Computed values

At the MACE-MPA-0 (machine-learned potential) level, Ag$_3$Ni$_2$Sr (P6/mmm, hexagonal) shows a volume of 19.4 Å³/atom.

In experiments on Ni2Si2Y (I4/mmm), the volume is 14.97 Å³/atom (diffraction). At the DFT (PBEsol) level, Ni$_2$Si$_2$Y (I4/mmm, tetragonal) shows a volume of 14.6 Å³/atom.

According to r²SCAN+rVV10, 2H-tungsten telluride (P6$_3$/mmc, hexagonal) has a volume of 25.8 Å³/atom.

At the MACE-MPA-0 (machine-learned potential) level, ordered In$_{0.2}$Ga$_{0.2}$Al$_{0.6}$N (R3m, rhombohedral) ((0001) plane strained biaxially by -2%) shows an energy relative to the unstrained cell of 11.77 meV/atom and a mean in-plane stress, positive in tension of -8.208 GPa.

Experimentally, BaSi2 (P6/mmm) has a volume of 26.87 Å³/atom (diffraction). At the PBE+D3 level, BaSi2 (P6/mmm) shows a volume of 24.5 Å³/atom.

At the DFT-LDA level, Co$_2$IrTa (P4/mmm, tetragonal) shows a density of states within about 0.2 eV of the Fermi level of 0.818 states/eV per atom and a mean Fermi velocity of 3.179 10⁵ m/s.

At the PET-OMAD-S (machine-learned potential) level, SnCd6SeTe6 (Cm) (remark: doubtful) shows a volume of 26.7 Å³/atom.

In the lab, MgAl2O4 (Fd-3m) shows a volume of 9.45 Å³/atom (diffraction). According to r²SCAN+D4, magnesium aluminum oxide (MgAl$_2$O$_4$) (Imma, orthorhombic) has a volume of 9.2 Å³/atom.

Experimentally, unstrained IrO2 (rutile, P42/mnm) has a highest zone-centre phonon of 752 cm⁻¹ (Raman scattering). At the PET-OMat-S (machine-learned potential) level, pyrite-type iridium dioxide ((111) plane strained biaxially by +2%) (remark: without LO-TO splitting) shows a highest zone-center phonon of 660 cm-1.

According to HSE06 hybrid DFT, RuAs4 (P21/c) has a computed band gap of 0.71 eV.

At the DFT (PBE) level, ordered Ge$_{0.5}$Sn$_{0.5}$Se$_{0.5}$Te$_{0.5}$ (R3m, rhombohedral) (remark: doubtful) shows an electron effective mass of 0.33 m_e.

According to PET-OMat-S (machine-learned potential), Ba2TiSnO6 (P4/mmm) (+3% uniaxial strain along [110]) has an energy relative to the unstrained cell of 8.812 meV/atom and a uniaxial stress, positive in tension of 6.674 GPa.

At the DFT (PBE) level, MnVS4 (Cmmm) (remark: doubtful) shows a magnetic moment of 0.38 μB/atom.

At the PET-OMAD-S (machine-learned potential) level, Nb2TiRe (P2/m) (-1.2% biaxial strain in the (001) plane) (remark: without LO-TO splitting) shows a highest zone-center phonon of 241 cm-1.

At the DFT (PBEsol) level, a 2D slab of FIPb (+1.5% in-plane biaxial strain) shows an ionization potential of 6.57 eV.

According to r2SCAN meta-GGA, Mn$_2$NiPt (Pmmm, orthorhombic) has a magnetic moment of 2.27 μB/atom.

According to PBE+D3(BJ), ordered PtS$_{0.75}$Se$_{0.75}$Te$_{0.5}$ (Pm, monoclinic) (uniaxial strain ε = +1.5% along [100]) has a lattice constant a of 4.939 Å, a lattice constant b of 3.758 Å, a lattice constant c of 13.03 Å, a density of 9.395 g/cm³, a mean distance to the nearest neighbour of 2.489 Å and a shortest distance from Te to its first shell of neighbours of 2.636 Å.

According to DFT (PBE), ThCr2Si2-type Co$_2$PrSi$_2$ ((001) plane strained biaxially by -0.8%) (remark: doubtful: the reference from which the result counts may be unsound) has an energy relative to the unstrained cell of -2.450 meV/atom.

According to DFT-LDA, Ta2VC3 (I4/mmm) (-0.75% biaxial strain in the (001) plane) has a volume of 10.0 Å³/atom.

At the rVV10 level, ordered GaTe$_{0.25}$Se$_{0.25}$S$_{0.5}$ (P3m1, trigonal) shows an elastic constant C33 of 37.73 GPa and an elastic constant C44 of 9.27 GPa.

According to DFT (PBE), cesium hexaiodotellurate (Cs$_2$TeI$_6$) (Fm-3m, cubic) has a volume of 49.0 Å³/atom.

According to SevenNet-0+D3(BJ) (machine-learned potential), B$_2$F$_8$Mg (P-3m1, trigonal) has an elastic constant C44 of 23.93 GPa and a Poisson's ratio (Hill average) of 0.205.

According to r2SCAN meta-GGA, Ge$_3$O$_8$Ti (C2/m, monoclinic) ((010) plane strained biaxially by +1%) has a longest distance from O to its first shell of neighbours of 1.996 Å and a strain normal to the (010) plane of -0.621 %.

According to DFT (PBE), ordered Ga$_{0.5}$In$_{0.5}$CuO$_2$ (P2/m, monoclinic) has a density of 6.079 g/cm³, a mean distance to the nearest neighbour of 1.920 Å, a lattice constant a of 5.547 Å, a lattice constant b of 3.189 Å, a lattice constant c of 6.100 Å and a β of the conventional cell of 108.1 °.